| formula | space group | functional | remark | volume [Å³ per atom] | experiment |
|---|---|---|---|---|---|
| PbHfO3 (lead hafnate) | R-3 | r2SCAN | - | 17.4 | PbHfO3 (Pbam): volume 14.12 Å³/atom (diffraction) |
| cesium silver arsenide Cs3Ag3As2 | R-3m | LDA | - | 30.0 | - |
| Ba3Mg3In2Ga intermetallic | P-62m | r2SCAN | - | 32.7 | - |
| BaMgGa4 | P6/mmm | MACE-MPA-0 (machine-learned potential) | - | 23.3 | - |
| GaAl2B2As5 | R3m | r2SCAN+D4 | - | 18.9 | - |
| InGa2AlPN3 | Cm | PBEsol | - | 14.1 | - |
| BaLaO2I | I4mm | optPBE-vdW | - | 26.4 | - |
| NiAs-type SnCu | - | PET-MAD-S 1.6 (machine-learned potential) | - | 18.7 | volume 19.33 Å³/atom (diffraction) |
| zirconium nickel silicide ZrNiSi | I4/mmm | rMS-RPBEl | - | 15.1 | - |
| Mn2Fe4CoNiPd4 | Pmm2 | r2SCAN | doubtful: it relaxed to a cell whose proportions differ from the given one's by over 8% | 13.4 | - |
| Ag2Te3 | Immm | r2SCAN | - | 28.8 | - |
| BrCl (bromine monochloride) | Cmcm | rev-vdW-DF2 | - | 28.3 | - |